Simulation summary

PtPd$_{2}$Hg (space group C2/m, monoclinic), (010) surface plane, film thickness 4.4 Å by DFT (PBE) => electron work function 4.8 eV
MgCd$_{2}$STe$_{2}$ (space group I$\bar{4}$m2, tetragonal), neutral Cd vacancy defect, supercell of 30 atoms by B3LYP => computed maximum gap around the Fermi energy 2.117 eV, computed gap between the highest occupied and lowest unoccupied levels 2.117 eV
W$_{2}$MoS$_{6}$ (space group Cm, monoclinic), two-dimensional crystal, 1 monolayer by vdW-DF-cx (remark: doubtful: it includes the strain energy of another functional's geometry) => formation energy -1.0 eV/atom
YNbO$_{4}$ (space group P2$_{1}$, monoclinic), (100) surface plane, film thickness 15.3 Å by DFT (PBEsol) => mean nearest-neighbor separation 1.988 angstrom, film thickness (nucleus to nucleus) 14.69 angstrom, minimum nearest-neighbour distance 1.803 angstrom
perovskite KMgF$_{3}$ by DFT (PBEsol) => mean atomic volume 13 Å^3/atom; vs experiment: volume = 12.70 Å³/atom (diffraction)
TaNbO$_{5}$ (space group Pm, monoclinic), neutral Ta interstitial, supercell of 28 atoms by DFT (PBE) (remark: doubtful: the moment doesn't fit the electron count, so bands are partly filled on this k-mesh) => total magnetic moment per cell 0.852 μB, maximum local spin moment 0.143 μB
HfZr2Se6 (space group R-3), sheet, 2 layers by HSE06@PBE => EA 4.7 eV
Al$_{2}$PAs (space group R3m, rhombohedral), (11$\bar{2}$0) surface plane, film thickness 9.9 Å by hybrid DFT (HSE06) => EA 4.5 eV
CuPt-ordered GaAlAs$_{2}$ (space group R3m, rhombohedral), Si substitutional on As (next to 1 Al and 3 Ga), 1 in every 14 substituted by PBE+D3(BJ) (remark: doubtful: it includes the strain energy of another functional's geometry) => energy of substitution 1.6 eV
In$_{3}$Sr (space group P6$_{3}$/mmc, hexagonal), (0001) surface plane, film thickness 7.5 Å by DFT (PBEsol) => surface energy 0.6 J m⁻²
RbAuS, (100) slab, approximately 10 Å thick, with Tl on the outermost Au sites by DFT (PBEsol) => ionization energy 4.6 eV
In$_{2}$Al$_{2}$Se$_{3}$Te$_{3}$, neutral Te on the In site (5-fold site) in a sheet, supercell of 20 atoms by AM05 (remark: doubtful) => total magnetic moment per cell 0.333 μB, maximum local spin moment 0.095 μB
Li$_{6}$VBr$_{4}$Cl$_{4}$ (space group I4/mmm, tetragonal) by DFT (r2SCAN) => maximum local spin moment 2.652 μB
Ge$_{3}$Si$_{3}$N$_{8}$ (space group Imm2, orthorhombic) by DFT (PBEsol) => cell parameter a 5.636 angstrom, cell length b 5.660 angstrom, lattice parameter c 7.992 angstrom
LaY3N4 (space group Pm-3m) by DFT (r2SCAN) => formation energy -1.8 eV/atom
CuSi2P3 (space group P3m1), (11-20) surface, 3.8 Å film by DFT (LDA) (remark: doubtful: it includes the strain energy of another functional's geometry) => surface energy 0.7 J m⁻²
ScAlN2 (space group R-3m), (10-10) surface, 3.5 Å film by hybrid DFT (HSE06) => EA 2.4 eV
SnSi$_{5}$Ge$_{6}$ (space group Pm, monoclinic) by DFT (PBEsol) => modulus of rigidity (Hill average) 51.04 GPa, E$_{Hill}$ 124.7 GPa
frankdicksonite (BaF$_{2}$), Y substitutional on Ba, 1 in every 8 substituted by AM05 (remark: doubtful: it includes the strain energy of another functional's geometry) => energy of substitution 2.2 eV
ZrTiSi4 (space group F222), (110) surface, 4.2 Å film by DFT (PBE) => electron work function 3.6 eV
Na$_{2}$HgSn (space group F$\bar{4}$3m, cubic) by DFT (PBEsol) => cell parameter a 7.202 angstrom
InGa$_{2}$As$_{3}$ (space group Cmc2$_{1}$, orthorhombic) by HSE06@PBE => computed lowest direct bandgap 0.869 eV
MgCd$_{3}$S$_{4}$ (space group P2$_{1}$/m, monoclinic), Te substitutional on S (next to 6 Cd), 1 in every 16 substituted by LAK (remark: doubtful: it includes the strain energy of another functional's geometry) => energy of substitution 1.6 eV
HfSiO$_{4}$ (space group Pmn2$_{1}$, orthorhombic), neutral O interstitial, 48-atom cell, chemical potentials of the pure elements by SevenNet-l3i5+D3(BJ) (machine-learned potential) => formation energy E$_{f}$ 2.1 eV